First-principles data

Calculations on tetragonal LaAg2GeSb in #129 with r²SCAN yield an atomic volume of 23.3 Å^3/atom.
When unstrained TiPd3 (Pm-3m) is measured, the volume is 13.94 Å³/atom (diffraction). With MEAM (force field), we obtain for orthorhombic TiPd3 in #59 (+3% biaxial strain in the (001) plane) an atomic volume of 15.4 Å^3/atom.
Calculations on trigonal InMnGaCl6 in #149 with HSE yield a calculated E_g of 2.90 eV.
Calculations on YCuSi in P4/nmm (at 1.5 GPa) with GGA-PBEsol yield a DOS within ~0.2 eV of E_F of 0.384 states/eV per atom.
With GGA-PBEsol, we obtain for cubic In2MnZnF6 in #225 a spin-orbit-induced magnetic anisotropy energy (positive for an easy axis) of 0.000 meV atom⁻¹, a MAE density (easy axis if positive) of 0.000 MJ/m³, an element-resolved orbital moment for the most magnetic element of 0.000 Bohr magnetons, a Voigt-Reuss-Hill Poisson ratio ν_VRH of 0.362, a speed of sound (longitudinal, polycrystalline) of 4.589 km/s and a transverse sound velocity v_t of the polycrystalline aggregate of 2.135 km/s.
With HSE06+D3, we obtain for triclinic C14H6Mn2O6 in #2 (at 6 GPa) (remark: doubtful) a directionally averaged hole effective mass (harmonic mean) of 7.311 m₀.
Calculations on Hf3S2Se2Te2 in P3m1 (+5.4% shear strain between [1-100] and [0001]) with HSEsol yield a calculated E_g of 0.00 eV.
Calculations on monoclinic Ta3SBr7 in #8 (+3% uniaxial strain along [010], other dimensions held) with OFR2 yield a median of the optical transition energies of 4.755 eV.
Calculations on orthorhombic C3H5P3O8 in #36 with LDA (remark: doubtful: it includes the strain energy of another functional's geometry) yield a formation energy per atom of -1.26 eV/atom.
Calculations on orthorhombic carbon dioxide (CO2) in #62 (at 0.5 GPa) with r²SCAN yield a conduction-band effective mass of 0.75 m₀.
Calculations on Cu2CdSiSe2Te2 in C2 with r²SCAN yield a conduction-band effective mass of 0.10 m₀.
With optB86b-vdW, we obtain for cubic xenon (Xe) in #225 (at 4.5 GPa) a directionally averaged hole effective mass (harmonic mean) of 0.756 m₀.
Calculations on orthorhombic VMnCoNi in #47 with LDA yield a total magnetic moment per atom of 0.27 μB per atom.
Calculations on cubic TaIrCuIn in #216 with WC yield a formation energy per atom of -0.19 eV/atom.
Calculations on trigonal PdAuAg2 in #164 with TM yield an atomic volume of 19.6 Å^3/atom.
Measurements on MoSe2 (2H, P63/mmc) find a density of 6.9 g/cm³. Calculations on monoclinic molybdenum(IV) selenide (MoSe2) in #11 with r2SCAN+D3(BJ) yield a density of 6.607 g/cm³, a mean nearest-neighbour (NN) spacing of 2.531 angstrom, a unit-cell parameter a of 5.937 angstrom, a lattice parameter b of 3.284 angstrom, a unit cell dimension c of 6.549 angstrom and a β (conventional cell) of 91.61 deg.
With HSE, we obtain for cubic Mg6TiO8 in #225 (-1% uniaxial strain along [001]) a density of 3.592 g/cm³, a mean nearest-neighbour (NN) spacing of 2.020 angstrom, a shortest Mg nearest-neighbour distance of 2.085 angstrom, a longest Mg–X distance (X = first-shell neighbor) of 2.118 angstrom and a ⟨ε_⊥⟩ of 0.274 %.
Calculations on rhombohedral Ni3Te4 in #166 (at 5 GPa) with PBEsol+DMFT yield a largest long-lived d-shell local moment in the paramagnetic state of 0.131 Bohr magnetons, a largest instantaneous d-shell moment m_inst of 0.997 Bohr magnetons and a m*/m_band of 1.273.
Calculations on hexagonal TaZnPd6 in #187 with r²SCAN yield an atomic volume of 14.9 Å^3/atom.
With r²SCAN, we obtain for monoclinic Pb3SnTe4 in #12 (+0.5% biaxial strain in the (001) plane) an elastic strain energy of 0.441 meV atom⁻¹ and an average in-plane stress (tensile positive) of 0.422 GPa.
With LDA, we obtain for orthorhombic Cu2PbS2Te in #44 a DOS within ~0.2 eV of E_F of 0.730 states/eV per atom.
With LDA, we obtain for C4HN5 in P21/c a calculated smallest direct gap of 3.896 eV.
With MACE-MPA-0 (machine-learned potential), we obtain for Zn3CdS2Se2 in R-3m (remark: without LO-TO splitting) an ω_max(Γ) of 256 1/cm.
With r²SCAN, we obtain for rhombohedral NbPd2Au in #166 a calculated E_g of 0.00 eV.